Calculations on In4BAsSb4 [R-3m, no. 166] with r²SCAN yield a DOS near E_F (about ±0.2 eV) of 0.478 states/eV per atom.
Calculations on 2H-SiC [P63mc] (started as wurtzite) with GGA-PBE yield a relative total energy (R3m phase taken as zero) of 3.31 meV/atom.
Calculations on Sr3CaHF7 [Amm2] with SevenNet-0 (machine-learned potential) yield a shear modulus (VRH average) of 27.04 GPa and an E_VRH of 71.34 GPa.
With LDA, we obtain for In6P5As [C222, no. 21] ((001) biaxial strain, ε = -1.2%) a calculated minimum vertical band gap of 0.186 eV.
Experimentally, unstrained NiPS3 (monoclinic layered honeycomb, C2/m) has an ordered moment of 1.05 μB (for Ni, quoted from earlier experiment). Calculations on NiPS3 [C2/m, no. 12] ((001) biaxial strain, ε = +1%) with r2SCAN+rVV10 yield an orientationally averaged effective hole mass (harmonic average) of 1.029 m₀, a largest local spin magnetic moment μ_spin of 1.368 Bohr magnetons, a strain energy of 1.989 meV/atom and an average in-plane stress (tensile positive) of 1.853 GPa.
With GGA-PBE, we obtain for KMgCO3F [P-6m2, no. 187] a calculated band gap E_g of 3.6 eV.
Calculations on LiPSe2 [Cc, no. 9] ((100) biaxial strain, ε = +0.8%) with GGA-PBE yield an electron band mass of 0.41 m₀.
Experimentally, In4Te3 (Pnnm) has a formation enthalpy of -235.5 kJ/mol (powder, 298.15 K, bomb calorimetry of the reaction with Te to InTe). Calculations on In4Te3 [R-3m] with r²SCAN (remark: doubtful: it includes the strain energy of another functional's geometry) yield a ΔE_f of -0.3 eV/atom.
With LDA, we obtain for Pb5S3Te2 [I4/mmm, no. 139] (+1.5% equibiaxial strain in (110), other strain components zero) an average nearest-neighbour interatomic distance of 2.955 angstrom, a shortest Te–neighbor distance in the first coordination shell of 3.066 angstrom and a distance from tellurium to the furthest atom in its first coordination sphere of 3.326 angstrom.
Calculations on PbSnHf2O6 [P4/mmm, no. 123] with MACE-MPA-0 (machine-learned potential) yield a shear modulus (VRH average) of 77.33 GPa, an E_VRH of 201.6 GPa, an elastic stiffness coefficient c11 of 319.3 GPa, an elastic stiffness coefficient c12 of 95.78 GPa, an elastic stiffness coefficient c13 of 97.04 GPa and an elastic stiffness coefficient c33 of 319.9 GPa.
Experimentally, WSe2 (P63/mmc) has a volume of 20.26 Å³/atom (diffraction). Calculations on 2H-WSe2 [P6_3/mmc, no. 194] with GFN1-xTB (tight binding) yield a V/N of 19 A^3/atom.
Calculations on In3N2As [Imm2, no. 44] with GGA-PBEsol yield a DOS near E_F (about ±0.2 eV) of 0.098 states/eV per atom.